Compound; Space group; Functional; Result; measured
Zr5Sn3; P63/mcm; r2SCAN meta-GGA; "density 7.403 g/cm³; mean distance to the nearest neighbour 2.915 Å; lattice constant a 8.517 Å; lattice constant c 5.800 Å; mean distance from the Zr site to its first shell of neighbours 3.006 Å"; a = 8.461, c = 5.777 Å (hexagonal Mn5Si3-type, powder XRD Rietveld refinement)
RbAgSe; I4/mmm; DFT (PBE); "density 3.551 g/cm³; mean distance to the nearest neighbour 2.807 Å; lattice constant a 12.14 Å; lattice constant c 6.912 Å; mean distance from the Se site to its 2 nearest neighbours 2.479 Å"; -
CuCo; No. 166; DFT (PBEsol); "density 9.291 g/cm³; mean distance to the nearest neighbour 2.465 Å; lattice constant a 2.465 Å; lattice constant c 12.48 Å; shortest distance from Cu to another atom 2.465 Å"; -
VTaN2; No. 156; DFT (PBE); "density 9.027 g/cm³; mean distance to the nearest neighbour 1.910 Å; lattice constant a 3.094 Å; lattice constant c 5.765 Å; mean distance from the V site to its 4 nearest neighbours 1.917 Å"; -
K2MgSnF6; C2/m; DFT (PBE); "density 3.428 g/cm³; mean distance to the nearest neighbour 2.284 Å; lattice constant a 11.83 Å; lattice constant b 3.353 Å; lattice constant c 8.187 Å; β of the conventional cell 91.04 °"; -
NbBa2LaO6; No. 123; r2SCAN meta-GGA; "density 5.988 g/cm³; mean distance to the nearest neighbour 2.277 Å; lattice constant a 4.372 Å; lattice constant c 8.742 Å; mean distance from the Ba site to its 12 nearest neighbours 3.096 Å"; -
cubic perovskite barium tin oxide; -; DFT (PBEsol); "density 7.140 g/cm³; mean distance to the nearest neighbour 2.239 Å; lattice constant a 4.135 Å; mean distance from the Sn site to its 4 nearest neighbours 2.067 Å"; density = 7.232 g/cm³ (perovskite type, X-ray cell volume), a = 4.101 Å (cubic perovskite, powder, X-ray diffraction)
ordered GaP0.25As0.75; No. 7; DFT (PBEsol); "density 5.047 g/cm³; mean distance to the nearest neighbour 2.401 Å; lattice constant a 6.857 Å; lattice constant b 7.933 Å; lattice constant c 6.856 Å; β of the conventional cell 109.4 °"; -
Zn3Pd2; No. 123; DFT-LDA; "density 10.12 g/cm³; mean distance to the nearest neighbour 2.605 Å; lattice constant a 2.834 Å; lattice constant c 16.71 Å; mean distance from the Zn site to its first shell of neighbours 2.665 Å"; -
AuRbC2N2; No. 148; DFT (PBE); "density 3.394 g/cm³; mean distance to the nearest neighbour 1.622 Å; lattice constant a 8.015 Å; lattice constant c 26.47 Å; mean distance from the Rb site to its 6 nearest neighbours 3.077 Å"; -
AlYN2; No. 12; DFT (PBEsol); "density 4.343 g/cm³; mean distance to the nearest neighbour 1.948 Å; lattice constant a 11.48 Å; lattice constant b 3.453 Å; lattice constant c 6.459 Å; β of the conventional cell 120.8 °"; -
Sc3AlN4; Pm-3m; DFT-LDA; "density 4.364 g/cm³; mean distance to the nearest neighbour 2.180 Å; lattice constant a 4.360 Å; mean distance from the Al site to its 6 nearest neighbours 2.180 Å"; -